First-principles data

Q: What does r2SCAN give for a nanosheet of Si3H (+2% in-plane biaxial strain)?
A: The E_vac − E_VBM is 4.9 eV.

Task: estimate the r2SCAN result for rhombohedral Ge7SeTe6 (space group #146) ((0001) biaxial strain, ε = -3.6%).
Answer: lattice parameter a 10.57 Å, lattice constant c 11.80 Å, mass density 5.898 g/cc, ⟨dNN⟩ 2.695 Å, distance from selenium to the closest atom in its first coordination shell 2.572 Å and largest Se–ligand distance in the first coordination shell 2.572 Å

Q: What does PBE give for orthorhombic Al4CuTi (space group #38) ((001) biaxial strain, ε = +1%)?
A: The atomic volume is 15 Å3/atom.

Task: estimate the PBE+D3(BJ) result for monoclinic BiSb3SeTe5 (space group #8) (remark: doubtful: the gap is so narrow that the bands may be crossed or inverted).
Answer: computed VBM–CBM gap 0.1 eV

Task: estimate the LDA result for tetragonal Ga2MnRu (space group #123) (at 6 GPa) (remark: doubtful).
Answer: largest single-site spin moment (m_max) 1.894 μB

Task: estimate the rev-vdW-DF2 result for trigonal PtSn4Te10 (space group #164) (at 8 GPa).
Answer: lattice parameter a 4.061 Å, lattice constant c 27.86 Å, mass density 8.119 g/cc, ⟨dNN⟩ 2.891 Å, distance from platinum to the closest atom in its first coordination shell 2.689 Å and largest Pt–ligand distance in the first coordination shell 2.689 Å

Task: estimate the r²SCAN+rVV10 result for tetragonal AlLaSrO4 (space group #107) (remark: doubtful: it includes the strain energy of another functional's geometry).
Answer: E_f -3.6 eV atom⁻¹

Task: estimate the Stillinger-Weber (force field) result for hexagonal ZnS (space group #186) (+0.75% [0001] uniaxial strain).
Answer: atomic volume 20 Å3/atom
Experimentally, unstrained ZnS (16-layer polytype, P63mc) has a volume of 19.78 Å³/atom (diffraction).

Task: estimate the PBEsol result for orthorhombic Mo6Ti (space group #69).
Answer: lattice parameter a 3.126 Å, b-axis lattice constant 4.461 Å, lattice constant c 30.83 Å, mass density 9.633 g/cc, ⟨dNN⟩ 2.695 Å and distance from molybdenum to the closest atom in its first coordination shell 2.687 Å

Task: estimate the r2SCAN result for rhombohedral ordered Ta0.5Nb0.5C (space group #166) (-2.25% [1-100] uniaxial strain).
Answer: computed VBM–CBM gap 0.0 eV

Q: What does LDA (VWN) give for orthorhombic AlIn3Sc2N6 (space group #38)?
A: The computed direct band gap is 1.522 eV.

Q: What does r2SCAN give for antiferrodistortive TiSrO3?
A: The computed VBM–CBM gap is 2.5 eV.
In experiments on it, the band gap is 3.22 eV (perovskite, single crystal, 8 K, photoluminescence).

Q: What does PBEsol give for orthorhombic Ti2N2O (space group #36) (remark: doubtful: it includes the strain energy of another functional's geometry)?
A: The E_f is -1.8 eV atom⁻¹.

Task: estimate the r2SCAN result for trigonal VTiZrN3 (space group #156) ((11-20) biaxial strain, ε = -1%).
Answer: density of electronic states g(E) within roughly 0.2 eV on either side of the Fermi level 0.478 states/eV per atom

Task: estimate the PW91 result for orthorhombic AlYSe3 (space group #74).
Answer: computed direct band gap 0.631 eV

Q: What does rev-vdW-DF2 give for Al3B5N8 (space group Imm2)?
A: The effective mass of electrons is 0.80 m_0.